crystal & space group & case & method & remark & average volume per atom [Å³/atom] & experiment \\
\hline
CdAg & P-3m1 & 2 + 2 superlattice & DFT-PBE & - & 19.8 & CdAg (Pm-3m): volume = 18.46 Å³/atom (diffraction) \\
InAlAg2Te4 & No. 17 & 2/2 superlattice & MACE-MPA-0 (machine-learned potential) & - & 33.4 & - \\
nickel disilicide & No. 225 & - & SevenNet-0 (machine-learned potential) & - & 13.4 & volume = 13.17 Å³/atom (diffraction) \\
ZnHgSeTe & No. 156 & - & DFT-r2SCAN & - & 28.9 & - \\
BiMg2Li2As & No. 25 & 3/3 superlattice & PET-OMat-S (machine-learned potential) & - & 20.4 & - \\
In2Al2P2BiSb & Pc & 2 + 2 superlattice & DFT-PBE & - & 27.2 & - \\
GeSnO4 & No. 11 & - & MACE-MPA-0+D3(BJ) (machine-learned potential) & doubtful & 12.4 & - \\
Ga2SbAs & No. 25 & 3/3 superlattice & PET-MAD-S 1.6 (machine-learned potential) & - & 25.8 & - \\